K2Ca2(CO3)3 (R3): theory against experiment

Volume
- calculated, r2SCAN: 13.16 Å³/atom
- calculated, r²SCAN+rVV10: 12.88 Å³/atom
- measured: 13.15 Å³/atom (293 K, diffraction)